First-principles data

With mBEEF, we obtain for CaNi4O8 (R-3m, No. 166) a magnetic moment of 0.15 μB per atom.
Calculations on TiSe (P-6m2) with r2SCAN yield a volume of 17.1 Å³ per atom. When TiSe (P63/mmc) is measured, the volume is 17.06 Å³/atom (diffraction).
With HSE06+D3(BJ), we obtain for In3GaSe2S2 (R3m) a calculated smallest direct gap of 1.496 eV.
With LDA, we obtain for SrMgAuAg (R3m) a volume of 23.7 Å³ per atom.
With HSE06, we obtain for ZrTiCuIn (P4mm, No. 99) a density of states within about 0.2 eV of the Fermi level of 0.586 states/eV per atom.
With PBEsol, we obtain for ZrTaNb2N4 (Pmm2, No. 25) a density of states within about 0.2 eV of the Fermi level of 0.340 states/eV per atom, a shear modulus (Hill average) of 196.4 GPa, a Young's modulus (Hill average) of 490.2 GPa, a Poisson's ratio (Hill average) of 0.248, a longitudinal speed of sound in a polycrystal of 7.679 km/s and a transverse speed of sound in a polycrystal of 4.444 km/s.
With PET-MAD-S 1.6 (machine-learned potential), we obtain for Ba2MgIn3 (Cm, No. 8) a volume of 32.9 Å³ per atom.
With LDA, we obtain for V2WMo (Fm-3m, No. 225) (remark: without LO-TO splitting) a highest zone-center phonon of 299 cm⁻¹.
With PBEsol, we obtain for wurtzite gallium nitride (P63mc, No. 186) (biaxial ε_∥ = +1%, (11-20) plane) a long-wavelength refractive index (mean over directions) of 2.449. In the lab, unstrained GaN (wurtzite, P63mc) shows a refractive index of 2.35 (at 1000 nm).
With r2SCAN, we obtain for PtPdGe4 (P4/mmm, No. 123) (using the PtPdSn4 cell parameters) (remark: without LO-TO splitting) a highest zone-center phonon of 110 cm⁻¹.
Calculations on tetragonal barium peroxide (I4/mmm, No. 139) (-4.5% equibiaxial strain in (110), other strain components zero) with HSEsol yield a calculated band gap of 3.56 eV.
Calculations on Rb2Li2ThO4 (C2/m, No. 12) with r2SCAN yield a mean distance from the Li site to its 4 nearest neighbours of 2.067 Å.
Calculations on Mg3V2O8 (Cmce) (+3.6% uniaxial strain along [001]) with r2SCAN yield a volume of 11.2 Å³ per atom.
Calculations on Mg3O2Se (Cc, No. 9) with LDA (remark: doubtful: it includes the strain energy of another functional's geometry) yield a formation energy of -2.23 eV per atom.
Calculations on Cu2InAlS4 (I-42m, No. 121) (-4.5% [001] uniaxial strain) with mBEEF yield a volume of 19.6 Å³ per atom.
With PBEsol, we obtain for Pb4SnSTe4 (R-3m, No. 166) an elastic constant C33 of 68.10 GPa, an elastic constant C44 of 47.09 GPa, a Poisson's ratio (Hill average) of 0.251, a longitudinal speed of sound in a polycrystal of 3.292 km/s, a transverse speed of sound in a polycrystal of 1.897 km/s and an elastic Debye temperature of 199.1 K.
With r2SCAN+D3(BJ)-ATM, we obtain for lanthanum lutetium oxide (LaLuO3) (Pmn21, No. 31) a volume of 13.8 Å³ per atom.
With HSE06, we obtain for Mg2Cd3ZnTe6 (P-4m2, No. 115) a calculated band gap of 2.11 eV.
Calculations on Ca6PtAg (Amm2, No. 38) with r2SCAN yield a volume of 32.4 Å³ per atom.
With LAK, we obtain for LaIn (Cmcm, No. 63) (remark: doubtful: it includes the strain energy of another functional's geometry) a formation energy of -0.63 eV per atom.
With HSE06, we obtain for Zn2LaS3 (P-3m1, No. 164) a volume of 19.3 Å³ per atom.
Calculations on CoNiCu4 (P4/mmm, No. 123) with optPBE-vdW yield a density of states within about 0.4 eV of the Fermi level of 0.871 states/eV per atom, a spin polarisation near the Fermi level of -31.81 % and a largest spin moment on one atom of 1.623 μB.
Calculations on WFe2Ni (I4/mmm, No. 139) with PBEsol yield a volume of 11.6 Å³ per atom.
With HLE17, we obtain for LiSbTe2 (R-3m) an electron effective mass of 0.22 electron masses.
With revM11, we obtain for CuGaSTe (I212121, No. 24) (using the CuAlSTe cell parameters) a calculated smallest direct gap of 5.861 eV.
Calculations on HfMoSi2C4 (P3m1, No. 156) (biaxial ε_∥ = -1%, (0001) plane) with PBEsol (remark: without LO-TO splitting) yield a highest zone-center phonon of 883 cm⁻¹.
Calculations on In2PAs (C2/m, No. 12) with PET-OMAD-S (machine-learned potential) yield a lowest optical phonon at the zone centre (negative if imaginary) of 34.90 cm⁻¹, a mean lattice thermal conductivity at 300 K of 9.595 W/(m K) and a mean lattice thermal conductivity at 300 K with a single isotope of each element of 9.606 W/(m K).
With rVV10, we obtain for alpha-antimony(III) telluride ([1-100]–[11-20] shear strain: +3.6%) an energy relative to the unstrained cell of 3.561 meV/atom and a shear stress of 0.929 GPa.
Calculations on calcium metavanadate (CaV2O6) (C2/m, No. 12) (-4.5% equibiaxial strain in (001), other strain components zero) with vdW-DF3-opt1 yield a calculated band gap of 2.95 eV.
Calculations on Mg3HgO4 (P-6m2, No. 187) with HSE06 yield a density of 5.407 g/cm³, a mean distance to the nearest neighbour of 2.061 Å, a lattice constant a of 3.630 Å, a lattice constant c of 9.081 Å and a mean distance from the Hg site to its 5 nearest neighbours of 2.260 Å.
With HSE06+BSE, we obtain for KClF6 (R-3, No. 148) (+1.5% [11-20] uniaxial strain) a binding energy of the lowest direct exciton of 2.800 eV and an energy of the lowest bright exciton of 2.518 eV.
With HSE06, we obtain for delafossite silver aluminate (R-3m, No. 166) (P = 3 GPa) a calculated smallest direct gap of 4.173 eV.